compound, symmetry, case, experiment, method, remark, result
LuCuAl, P-62m, -, -, DFT-r2SCAN, -, D_calc 8.22 g/cm3; ΔE vs. competing phases -70 meV/atom; cohesive energy of the solid 4.43 eV/atom; density of states at the Fermi level 0.53 per eV per atom
Bi2OS2, P4/nmm, -, -, r2SCAN+rVV10, -, total (electronic + ionic) dielectric constant 135
CO3Sr, Ama2, -, "CO3Sr (strontianite, Pnma): density 3.72 g/cm³", DFT-r2SCAN, -, D_calc 3.49 g/cm3; ΔE vs. competing phases 77 meV/atom
SrHgOSe, R3m, -, -, DFT (LDA), -, D_calc 6.25 g/cm3
AcN3Zn3, R-3c, -, -, DFT-HSE06, -, net spin moment 0.0 Bohr magnetons per atom
B2O4Pb, Pbcn, -, -, DFT-r2SCAN, without LO-TO splitting, highest Γ-point phonon frequency 1545 cm^-1
LiICl4, P-1, -, -, r2SCAN+D4, -, enthalpy of formation -0.9 eV/atom
CdOY3, Pm-3m, -, -, DFT-PBEsol, -, enthalpy of formation -1.4 eV/atom
Mg3Pd3Sn2Ge, Imm2, -, -, DFT-r2SCAN, -, "principal plasma energy ratio ħω_p,mid/ħω_p,max 0.93"
AsCs, P6_3/mmc, -, -, DFT-r2SCAN, -, enthalpy of formation -0.5 eV/atom
CaZnSi2, Cmcm, -, -, vdW-DF-cx, -, D_calc 3.62 g/cm3; density of states at the Fermi level 0.26 per eV per atom
chalcopyrite AgGaSe2, -, -, volume 24.26 Å³/atom (diffraction), r2SCAN+rVV10, -, volume 24 A^3/atom
Ca2Pd2In, C2/c, -, -, "r2SCAN, for the best-conducting or the mean polarisation", above a zero of ε1 at 3.92 eV that is too damped to count, E_pl of the lowest plasmon mode (best-conducting or average polarization) 10.28 eV
F6HfNa2, P2_1/c, -, -, DFT-r2SCAN, -, clamped-ion dielectric permittivity ε(∞) 2.05; min ω_opt(Γ) 31 cm^-1; frequency of the highest optical mode at the Γ point (LO–TO splitting included) 580 cm^-1
LuAu2ScO4, P2/m, -, -, DFT-r2SCAN, -, total (electronic + ionic) dielectric constant 13
AlAsO4, I-4, -, -, "a calculation of effective masses (r2SCAN on HSE06's structure, without spin-orbit coupling)", -, minimum eigenvalue of the hole effective-mass tensor 8.75 mₑ; m_h* along the heaviest direction 11.4 mₑ; separation ΔE between the top valence band and the next lower band at the hole band edge 0.00 eV; minimum energy separation to the next conduction band for states near the CBM 3.89 eV; minimum splitting between the top two valence bands near the VBM 0.00 eV
Al5W, P6_322, -, -, "phonons alone in PBEsol, at 300 K", -, electronic mean free path ℓ at room temperature 22.8 nm
Mg5Pd, P4/mmm, -, -, DFT-r2SCAN, -, net spin moment 0.0 Bohr magnetons per atom
InTeTl, P-3m1, "wavelength: 633, thickness: 10", -, r2SCAN+rVV10, -, minimum plasma energy over polarizations 3.21 eV; power reflection coefficient at 633 nm 55 %; localized surface plasmon resonance quality factor −ε_1/ε_2 at 633 nm 0.00; L* 82; a* (redness/greenness) -5; CIELAB yellow-blue coordinate b* -2
CaGa, Pm-3m, -, -, DFT-r2SCAN, -, D_calc 3.75 g/cm3; ΔE vs. competing phases 57 meV/atom; cohesive energy of the solid 2.94 eV/atom; density of states at the Fermi level 0.43 per eV per atom
defect chalcopyrite CdIn2Te4, I-4, -, density 5.9 g/cm³ (defect chalcopyrite), r2SCAN+rVV10, -, D_calc 5.73 g/cm3; ΔE vs. competing phases -18 meV/atom; cohesive energy of the solid 2.85 eV/atom
Tc3Zr, Fm-3m, -, -, DFT-PBEsol, -, net spin moment 0.0 Bohr magnetons per atom
Se2Sn, P4_2/nmc, -, Se2Sn (P-3m1): band gap 1.03 eV, DFT-HSE06, -, theoretical electronic band gap 1.1 eV
AgCeCl6Rb2, Fm-3m, -, -, time-dependent LDA, -, position of the main maximum of −Im(1/ε) in TD-DFT 24.8 eV
NaLiS, P63/mmc, -, -, r2SCAN+rVV10, -, D_calc 1.98 g/cm3; ΔE vs. competing phases 51 meV/atom; cohesive energy of the solid 3.30 eV/atom
Br5HgTl3, I4/mcm, -, -, r2SCAN+rVV10, without LO-TO splitting, highest Γ-point phonon frequency 165 cm^-1
In5La3Rh, P-62m, -, -, DFT-PBEsol, -, net spin moment 0.0 Bohr magnetons per atom
AlRbSiTe4, I222, -, -, r2SCAN+rVV10, -, volume 37 A^3/atom
As2Ba2OSr2, I4/mmm, -, -, DFT-r2SCAN, -, enthalpy of formation -1.9 eV/atom
Heusler Rh2SnZr, -, -, -, DFT-PBE, -, volume 17 A^3/atom
CdSb, Pbca, -, formation enthalpy -14.4 kJ/mol (298 K), r2SCAN+rVV10, -, enthalpy of formation -0.1 eV/atom
GeTe4Zr, Cmc2_1, -, "optical gap 0.5 eV (roughly, an indirect gap, at room temperature, from a Tauc plot, on bulk flakes)", DFT-HSE06, -, theoretical E_g^dir 0.86 eV; theoretical band gap including spin-orbit coupling 0.63 eV